DFT results

Formula & Space group & System & Method & Remark & Result & lab value \\
\hline
Ga7AlSb8 & F-43m & - & r²SCAN+rVV10 & - & formation energy per atom -0.2 eV/atom & - \\
Bi$_{3}$In$_{5}$O$_{12}$ & Ia$\bar{3}$d & - & r²SCANh & - & theoretical E$_{g}$ 3.6 eV & - \\
NaRh2Au2In7 & Cmm2 & - & r2SCAN & - & magnetic moment per atom 0.0 μB/atom & - \\
Rb2V3O8 & P4bm & ion: Cu, by: interstitial, directions: 1 & r²SCAN+U (on a learned potential's structures, which DFT didn't relax again where its forces were small, with any size correction from that potential's own relaxations) & here with no correction for the supercell's size & lowest energy barrier for long-range migration of interstitial Cu 0.81 eV & - \\
RuIr & P$\bar{6}$m2 & - & r2SCAN & - & formation energy per atom 0.0 eV/atom & - \\
Nd$_{3}$AsSe$_{3}$ & R3c & face: (1 0 0) & a search for surface states (r²SCAN+rVV10) & 4f levels left out & theoretical portion of the bandgap spanned by surface states 0.41 eV; theoretical band gap narrowing due to occupied surface states 0.41 eV; theoretical band gap narrowing due to unoccupied surface states 0.00 eV & - \\
BaZnS2 & C2/c & - & r²SCAN+rVV10 & - & V/N 25 A^3/atom & - \\
Ra$_{2}$AuI$_{3}$ & P2$_{1}$/m & - & r²SCAN+rVV10 & - & V/N 41 A^3/atom & - \\
NiRh2Pt2 & I4/mmm & (001) surface & r2SCAN & - & vacuum work function 4.3 eV & - \\
Nd3Y3Mg23 & R3m & - & r2SCAN & - & volumetric mass density 2.85 g/cm^3; energy above the convex hull of competing phases 20 meV atom⁻¹; electronic density of states at the Fermi level N(E$_{F}$) 0.62 per eV per atom & - \\
MgInAl$_{2}$AsSe$_{4}$ & P1 & - & r²SCAN+rVV10 & - & formation energy per atom -0.9 eV/atom & - \\
Y$_{3}$BiO$_{6}$ & R$\bar{3}$ & - & r2SCAN & - & volumetric mass density 6.36 g/cm^3; energy above the convex hull of competing phases 70 meV atom⁻¹; cohesion energy 6.33 eV/atom & - \\
InHf2SbS6 & P-31m & - & r2SCAN & - & theoretical E$_{g}$ (direct) 1.98 eV & - \\
(110)-oriented LuHf$_{2}$Pt$_{3}$Sn$_{2}$Bi surface & I$\bar{4}$m2 & - & r2SCAN & - & γ$_{surf}$ 1.7 J/m² & - \\
HgZnGa$_{3}$As$_{3}$Se$_{2}$ & Pca2$_{1}$ & - & r²SCAN+rVV10 & - & modulus of elasticity in shear 33 GPa; elastic modulus (E) 86 GPa & - \\
Zr$_{5}$CuHg$_{4}$ & P4/n & - & r2SCAN & - & magnetic moment per atom 0.0 μB/atom & - \\
(001)-oriented Pd$_{2}$CuAg surface & P4/mmm & - & r²SCAN+rVV10 & - & γ$_{surf}$ 1.7 J/m² & - \\
Ge$_{4}$SiSb$_{3}$ & R3m & - & optB86b-vdW & - & volumetric mass density 5.19 g/cm^3; energy above the convex hull of competing phases 116 meV atom⁻¹; electronic density of states at the Fermi level N(E$_{F}$) 0.15 per eV per atom & - \\
Pt$_{6}$Sn$_{5}$ & C2/c & - & PBEsol & - & formation energy per atom -0.5 eV/atom & - \\
Ra$_{2}$ZnTeO$_{6}$ & Fm$\bar{3}$m & - & HSE06 & - & formation energy per atom -1.9 eV/atom & - \\
Zr$_{2}$CuSi$_{2}$PSe & P4/nmm & - & r²SCAN+rVV10 & - & V/N 17 A^3/atom & - \\
AlGeTe & P$\bar{3}$m1 & - & r2SCAN & - & clamped-ion permittivity ε$_{∞}$ computed with the r2SCAN functional 8.84 & - \\
RbTh2P3 & P63/mmc & - & HSEsol & - & theoretical E$_{g}$ (direct) 1.39 eV; theoretical band gap with SOC 1.24 eV; volumetric mass density 6.10 g/cm^3; energy above the convex hull of competing phases 118 meV atom⁻¹ & - \\
Co$_{2}$Sc$_{3}$AlO$_{8}$ & P4$_{3}$32 & - & r²SCAN+U & - & V/N 11 A^3/atom & - \\
C15 LaPt$_{2}$ & Fd$\bar{3}$m & - & r2SCAN & - & V/N 20 A^3/atom & volume = 19.58 Å³/atom (diffraction) \\
BiVO5 & C2/c & - & r²SCAN+U & - & V/N 16 A^3/atom & - \\
MgCdNiO$_{4}$ & Imma & - & r2SCAN & - & magnetic moment per atom 0.0 μB/atom & - \\
RuOsP & Pnma & - & r2SCAN & - & magnetic moment per atom 0.0 μB/atom & - \\
Cs$_{2}$Rb$_{2}$PdTe$_{2}$Cl$_{2}$ & Cmmm & - & DD-r²SCANH with spin-orbit coupling & - & energy by which the lowest direct gap exceeds the band gap with the DD-r2SCANH functional 0.96 eV & - \\
Sr$_{2}$Nb$_{6}$OF$_{16}$ & I4/m & - & r2SCAN & - & formation energy per atom -3.1 eV/atom & - \\
K$_{3}$Co$_{2}$Se$_{3}$F & Amm2 & - & r²SCAN+rVV10 & the magnetic order is undecided & largest site-resolved magnetic moment 2.14 μ_B; magnetisation μ$_{0M}$ 0.00 T & - \\
LaY$_{3}$Se$_{4}$ & P6$_{3}$/mmc & neutral Se-site vacancy (V$_{Se}$), μ_Se at the Se-rich limit & r²SCAN+rVV10 & - & E$_{form}$ 4.3 eV & - \\